{"formula": "NaTa2O6", "sg": "#227", "xc": "GGA-PBEsol", "DOS within ~0.4 eV of EF [states/eV per atom]": 0.545}
{"formula": "WS2", "sg": "#194", "case": "freestanding sheet, 1 layer", "xc": "PBE+D3(BJ)", "CBM effective mass [m0]": 0.32}
{"formula": "GeSi5N8", "sg": "Pm", "case": "neutral N vacancy (site 8 of 8), 28-atom cell", "xc": "r2SCAN meta-GGA", "remark": "doubtful", "maximum site-projected spin moment [μB]": 0.123}
{"formula": "Na2Li2TeSe", "sg": "#160", "case": "neutral Te vacancy (V_Te), 24-atom cell", "xc": "GGA-PBEsol", "average outward movement of the atoms coordinating the defect site [Å]": -0.068, "greatest distance moved by any host atom [Å]": 0.574}
{"formula": "LiAg3H4F8", "sg": "#166", "xc": "GGA-PBEsol", "E_f [eV per atom]": -1.54}
{"formula": "SiGe7", "sg": "P-43m", "xc": "GGA-PBEsol", "aggregate shear-wave velocity VS [km s⁻¹]": 3.187, "Debye temperature ΘD from the average sound velocity [K]": 371.3}
{"formula": "BiSeI(010) slab", "sg": "#62", "case": "6.3 Å film", "xc": "HSE06 hybrid DFT", "conduction band minimum below the vacuum level [eV]": 4.04, "experimental value": "BiSeI (Pnma): electron affinity = 4.1 eV (film, UPS ionisation energy minus the measured optical gap)"}
{"formula": "Mn2Fe2Co(010) slab", "sg": "#8", "case": "4.8 Å film", "xc": "vdW-DF-cx", "remark": "doubtful", "net magnetic moment μ [Bohr magnetons per atom]": 1.24}
{"formula": "SnSSe", "sg": "#12", "case": "freestanding sheet, 3 layers", "xc": "HSE06@PBE", "conduction band minimum below the vacuum level [eV]": 5.07}
{"formula": "ordered Ge0.5Si0.5O2(100) slab", "sg": "#4", "case": "4.3 Å film", "xc": "MS2", "conduction band minimum below the vacuum level [eV]": 3.77}
{"formula": "CdSnO3", "sg": "#155", "case": "N-for-O substitution (N_O) (4-fold site), 16.7% N", "xc": "GGA-PBEsol", "a-axis length [Å]": 5.574, "cell parameter along the c axis [Å]": 14.60, "avg. dopant–NN distance (4 neighbors) [Å]": 2.172, "lattice volume change on a per-atom basis [%]": 1.111}
{"formula": "GaAl5N6", "sg": "#146", "case": "neutral Al vacancy (V_Al) (site 3 of 3), 48-atom cell, from the pure elements", "xc": "PET-OMat-S (machine-learned potential)", "defect formation enthalpy ΔHf [eV]": 9.41}
{"formula": "monoclinic Ga2S3", "sg": "#9", "case": "Br-for-S substitution (Br_S) (site 3 of 3), 1 in 18", "xc": "PW91", "remark": "doubtful: it includes the strain energy of another functional's geometry", "substitution energy [eV]": 0.86}
{"formula": "TaWMo", "sg": "Fmm2", "case": "(010) surface, 6.9 Å film", "xc": "GGA-PBE", "workfunction [eV]": 4.73}
{"formula": "CdTeMoO6", "sg": "#113", "case": "freestanding sheet, 1 layer", "xc": "WC", "conduction band minimum below the vacuum level [eV]": 4.95}
{"formula": "Ca2Cl3Br", "sg": "P-6m2", "xc": "GGA-PBEsol", "calculated band-gap energy [eV]": 4.04}
{"formula": "tetragonal GeO2(101) slab", "case": "9.7 Å film", "xc": "HSE06@PBE", "calculated band-gap energy [eV]": 3.68, "experimental value": "bulk GeO2 (rutile, P42/mnm): band gap = 4.68 eV (10 K, optical absorption)"}
{"formula": "MgHgTe2", "sg": "P-4m2", "xc": "GGA-PBEsol", "density ρ [g/cm3]": 5.882, "average nearest-neighbor distance [Å]": 2.794, "mean interatomic distance between magnesium and its 4 nearest neighbouring atoms [Å]": 2.784, "mean interatomic distance between mercury and its 4 nearest neighbouring atoms [Å]": 2.821}
{"formula": "In5AlSb6", "sg": "#8", "case": "Cd-for-In substitution (Cd_In) (site 1 of 5), 20% Cd", "xc": "GGA-PBE", "a-axis length [Å]": 20.46, "b-axis length [Å]": 4.593, "cell parameter along the c axis [Å]": 9.204, "avg. dopant–NN distance (4 neighbors) [Å]": 2.838, "lattice volume change on a per-atom basis [%]": -0.872}
{"formula": "Bi3SbO2S4", "case": "freestanding sheet", "xc": "HSE06+D3(BJ)", "remark": "doubtful", "conduction band minimum below the vacuum level [eV]": 3.27}
{"formula": "ordered ZnS0.5Se0.5(11-20) slab", "sg": "#156", "case": "7.8 Å film", "xc": "PBE+D3", "calculated band-gap energy [eV]": 2.48}
{"formula": "HfWO5", "sg": "#26", "case": "P-for-O substitution (P_O) (site 1 of 5), 5% P", "xc": "GGA-PBEsol", "a-axis length [Å]": 3.700, "b-axis length [Å]": 5.862, "cell parameter along the c axis [Å]": 11.96, "avg. dopant–NN distance (2 neighbors) [Å]": 2.449, "lattice volume change on a per-atom basis [%]": -3.580}
{"formula": "Na2PdC2", "sg": "#164", "xc": "GGA-PBEsol", "a-axis length [Å]": 4.454, "cell parameter along the c axis [Å]": 5.220, "experimental value": "a = 4.464 Å (powder diffraction)"}
{"formula": "CdZnO2", "sg": "Pmc21", "case": "(010) surface, 6.1 Å film", "xc": "GGA-PBE", "average nearest-neighbor distance [Å]": 1.996, "z_max − z_min of the slab's atomic positions [Å]": 4.070, "smallest interatomic separation [Å]": 1.943}